Calculated properties

Formula, Space group, System, experiment, Method, Remark, Result
wurtzite gallium(III) arsenide, -, -, -, PBE+D3(BJ), -, lowest optical phonon at the zone centre (negative if imaginary) 52.05 cm⁻¹
zinc-blende ZnS, F-43m, +4.5% shear strain between [110] and [001], "ZnS (sphalerite, F-43m): band gap 3.8 eV (p-type)", HSE06@PBE, -, calculated band gap 3.2 eV
Ti3Zn, Pm-3m, on the lattice of Ti3Au, -, MACE-MPA-0 (machine-learned potential), -, shear modulus (Hill average) 36.92 GPa; Young's modulus (Hill average) 97.36 GPa; elastic constant C11 111.7 GPa; elastic constant C12 78.14 GPa; elastic constant C44 62.14 GPa; Poisson's ratio (Hill average) 0.318
HfPbGeSiO₈, P2, -, -, PBEsol, -, calculated band gap 1.6 eV
gallium aluminum indium oxide GaAl₂InO₆, Cm, -1% biaxial strain in the (001) plane, -, MACE-MPA-0 (machine-learned potential), -, volume 11 Å³ per atom
Te₁₁Se, C2, -1% biaxial strain in the (001) plane, -, PBEsol, -, lattice constant a 14.80 Å; lattice constant b 8.681 Å; lattice constant c 5.845 Å; density 6.561 g/cm³; mean distance to the nearest neighbour 2.837 Å; shortest distance from Te to its first shell of neighbours 2.694 Å
strontium hafnium ruthenium germanide SrHfRu₂Ge₂, Pmn2₁, +1% uniaxial strain along [010], -, PBEsol, -, density of states within about 0.4 eV of the Fermi level 0.602 states/eV per atom
HfTaMo₂ intermetallic, P4/mmm, -, -, PBEsol, -, density 13.49 g/cm³; mean distance to the nearest neighbour 2.785 Å; lattice constant a 3.224 Å; lattice constant c 6.530 Å; mean distance from the Hf site to its 8 nearest neighbours 2.844 Å
barium hafnium zirconium selenide Ba₂HfZrSe₆, P3̄m1, -, -, SevenNet-l3i5 (machine-learned potential), -, elastic constant C11 56.37 GPa; elastic constant C12 30.20 GPa; elastic constant C13 16.19 GPa; elastic constant C33 67.73 GPa; elastic constant C44 -10.24 GPa
calcium manganese rhenium oxide Ca₃MnReO₇, I4mm, -, -, PBEsol, -, density of states within about 0.4 eV of the Fermi level 0.245 states/eV per atom; spin polarisation near the Fermi level 18.80 %; largest spin moment on one atom 2.782 μB
cesium silver copper oxide Cs₂AgCuO₂, C2/m, -, -, PBEsol, -, lowest optical phonon at the zone centre (negative if imaginary) 21.23 cm⁻¹
rhombohedral graphite (carbon), R3̄m, started as C2/m, volume 8.74 Å³/atom (diffraction), LDA, -, volume 9 Å³ per atom
hafnium niobium silicide HfNb₃Si₄, Pmmm, -, -, PBE, doubtful: it includes the strain energy of another functional's geometry, formation energy -0.4 eV per atom
InCuF₂Cl₂, P4mm, -, -, PET-MAD-S 1.6 (machine-learned potential), doubtful: it includes the strain energy of another functional's geometry, formation energy -1.5 eV per atom
CoPtO₂ (platinum cobalt oxide), R3̄m, -, -, r2SCAN, -, density of states within about 0.2 eV of the Fermi level 0.941 states/eV per atom; mean Fermi velocity 2.223 10⁵ m/s
t-zirconium oxide, -, -, "Young's modulus 207 GPa (tetragonal, ceramic); ZrO2 (monoclinic, P21/c): shear modulus 96.3 GPa (polycrystal, 298 K)", PET-OMAD-S (machine-learned potential), -, shear modulus (Hill average) 80.47 GPa; Young's modulus (Hill average) 210.5 GPa; elastic constant C11 362.0 GPa; elastic constant C12 207.0 GPa; elastic constant C13 64.38 GPa; elastic constant C33 296.7 GPa